DFT results

compound & space group & case & method & calculated smallest valence-to-conduction band gap at the same k-point [eV] & experiment \\
\hline
Ga$_2$AlN$_3$ & P3m1, No. 156 & at 20 GPa & QSGW & 5.226 & Ga2AlN3 (alloy, P63mc): band gap 4.09 eV (film, photoluminescence peak) \\
Rb$_2$Cs$_2$OBr$_2$ & I4/mmm, No. 139 & - & LDA (VWN) & 0.253 & - \\
BaMg$_2$P$_2$ & I4/mmm, No. 139 & - & PBEsol+D3(BJ) & 1.212 & - \\
Ba$_5$Bi$_2$OS & P4/mmm, No. 123 & - & HSE & 1.037 & - \\
InGaPAs & Pmm2, No. 25 & uniaxial strain ∥ [001]: -2.4% & MN15 & 2.458 & - \\
Ba$_2$InPO$_6$ & Fm-3m, No. 225 & +1.5% (001) biaxial strain & DD-r2SCANH & 3.006 & - \\
AlBN2 & P-4m2 & at 4 GPa & HSE & 4.517 & - \\
KTlInNbTe$_4$ & I222, No. 23 & - & PBE0 & 2.241 & - \\
Ge4S3Te & C2/m & - & rSCAN & 0.292 & - \\
MgAl$_2$GeO$_6$ & R3, No. 146 & - & B3PW91 & 6.746 & - \\
ilmenite-type sodium niobate & R-3, No. 148 & - & AM05 & 4.042 & NaNbO3 (Pbcm): smallest direct gap 4.45 eV (295 K, spectroscopic ellipsometry) \\
LuScB$_2$O$_6$ & R-3, No. 148 & - & HSE & 6.588 & - \\